Calculated properties

- MoReS₂Te₂ (space group No. 44), +0.8% biaxial strain in the (001) plane: SevenNet-0 (machine-learned potential) volume 23.1 Å3/atom
- La₂AgN₂O (space group No. 12): hybrid DFT (HSE06) calculated band gap 0.77 eV
- intermetallic TiMn₂Mg (space group No. 123): MACE-MPA-0 (machine-learned potential) shear modulus (VRH average) 43.52 GPa, isotropic Young's modulus in the Voigt–Reuss–Hill (VRH) scheme 111.8 GPa, elastic stiffness constant C11 155.3 GPa, elastic stiffness constant C12 38.88 GPa, elastic stiffness constant C13 73.25 GPa, elastic stiffness constant C33 99.62 GPa
- AgCdGaTe₃ (silver cadmium gallium telluride) (space group No. 9): hybrid DFT (HSE06) energy difference ΔE with respect to the Cm arrangement having 71% dissimilar-atom pairs -0.716 meV atom⁻¹
- intermetallic Ta₂Nb₇ (space group No. 12), at 8 GPa: DFT (r2SCAN) (remark: doubtful: the k-mesh, or the interpolation on it, may be too coarse) a 13.53 Å, lattice parameter b 4.603 Å, c-axis length 5.365 Å
- CsNbS₂ (cesium niobium sulfide) (space group No. 187): vdW-DF-C09 calculated minimum direct energy gap 0.918 eV
- Ir3Se2Te4 (space group C2/m), -0.75% uniaxial strain along [100]: PET-OMat-S (machine-learned potential) volume 23.0 Å3/atom
- Pb3CaO4 (space group Cmmm): MACE-MPA-0 (machine-learned potential) volume 17.4 Å3/atom
- BaAl₂O₄ (barium aluminum oxide) (space group No. 182), -1.2% biaxial strain in the (0001) plane: HSE06+BSE refractive index n at 589 nm with electron-hole interaction 1.796; vs observed: unstrained BaAl2O4 (P63): refractive index 1.683 (at 589 nm)
- NaNCO (space group No. 160), at 12 GPa: CHGNet 0.3.0 (machine-learned potential) (remark: without LO-TO splitting) highest optical phonon frequency at Γ 2307 cm^-1
- normal spinel Fe₂TiO₄: MACE-MPA-0 (machine-learned potential) volume 11.8 Å3/atom; vs observed: volume 11.14 Å³/atom (diffraction)
- intermetallic TiBi (space group No. 198), on the lattice of ZrBi: PET-OMAD-S (machine-learned potential) B0 53 GPa
- intermetallic AgCu₂Al (space group No. 123): LAK (remark: doubtful: it includes the strain energy of another functional's geometry) ΔEf 0.02 eV atom⁻¹
- intermetallic Fe₂Co₇Ni₃ (space group No. 8): EAM (force field) (remark: without LO-TO splitting) highest optical phonon frequency at Γ 312 cm^-1
- intermetallic MnAg₃Zn₄ (space group No. 123): optPBE-vdW magnetic moment 0.33 Bohr magnetons per atom
- intermetallic Sc₃Ir₂Hg₃ (space group No. 189): MACE-MPA-0 (machine-learned potential) (remark: without LO-TO splitting) highest optical phonon frequency at Γ 206 cm^-1
- intermetallic Co₃Ni (space group No. 166), -3% biaxial strain in the (0001) plane: OFR2 calculated band gap 0.00 eV
- intermetallic HfAg₃ (space group No. 129): DFT (r2SCAN) volume 18.5 Å3/atom
- Ba₃AsClBr₂ (space group No. 123): DFT (r2SCAN) B0 28 GPa
- intermetallic MnFe₃PtPd (space group No. 25): PBEsol+DMFT max. long-lived d moment (PM state) 2.606 Bohr magnetons, instantaneous d-shell moment (maximum over sites) 3.102 Bohr magnetons
- Zn2Si2PSb2As (space group P1), P1 order with 50% unlike pairs: DFT (PBEsol) volume 23.4 Å3/atom
- NpSi3 (space group P4/mmm): DFT (PBEsol) volume 15.5 Å3/atom
- La₂LuNiAl₃Ge₂ (space group No. 38): DFT (r2SCAN) a 4.183 Å, lattice parameter b 12.94 Å, c-axis length 6.978 Å, mass per unit volume 6.489 g/cc, average nearest-neighbor distance ⟨dNN⟩ 2.723 Å, minimum first-shell distance around Ni 2.606 Å
- BeHg₃SeTe₃ (space group No. 38), at 2 GPa: DFT (PBEsol) volume 28.6 Å3/atom
- intermetallic Au₄Cu₃Zn (space group No. 139): DFT (PBEsol) calculated band gap 0.00 eV
- PbCO₃ (space group No. 59): SCAN median photon energy hν for optical transitions 7.249 eV
- PtNO2F6 (space group Cmmm), at 6 GPa: r²SCAN+D3(BJ) magnetic moment 0.10 Bohr magnetons per atom
- HfTi₂Mo₂N₅ (hafnium titanium molybdenum nitride) (space group No. 166): PET-OMat-S (machine-learned potential) volume 10.2 Å3/atom
- In₂PbMgCl₆ (indium lead magnesium chloride) (space group No. 148): DFT (PBEsol) electron effective mass 0.65 m_0
- Ga₂CO (space group No. 166): MACE-MPA-0 (machine-learned potential) minimum optical phonon frequency ω_min at the Γ point (imaginary modes negative) -25.14 cm^-1
- MnTe (space group F-43m), +0.75% biaxial strain in the (111) plane: MS-PBEl calculated band gap 0.20 eV; vs observed: MnTe (zincblende, F-43m): band gap 3.2 eV (film, s-p bandgap, MBE epilayer, optical reflectance)
- HfZrMo₄O₁₆ (hafnium zirconium molybdenum oxide) (space group No. 5): GW (G0W0 from r²SCAN) absorption edge at α = 10 μm⁻¹ 4.970 eV, R at 589 nm 14.19 %, index of refraction at 589 nm 2.209, optical constant k at λ = 589 nm 0.000, index of refraction at 193 nm 2.718, optical constant k at λ = 193 nm 1.453